First-principles data

Al1 N1 in P-6m2, hexagonal was studied in rev-vdW-DF2, where its calculated direct gap E_g,dir equals 1.738 eV. As measured, Al1 N1 (F-43m) has a smallest direct gap of 5.93 eV (film, spectroscopic ellipsometry).

Al3 B1 N6 Y2 in P3m1, trigonal was studied in DFT-HSE06, where its calculated direct gap E_g,dir equals 2.928 eV.

Within DFT-PBEsol, Cs2InYBr6 in Fm-3m is found to have a calculated direct gap E_g,dir of 2.610 eV.

S4 Sn1 Zr1 in P2/m, monoclinic (-1% strain applied along the [001] axis) was studied in DFT-HSE06, where its calculated direct gap E_g,dir equals 1.355 eV.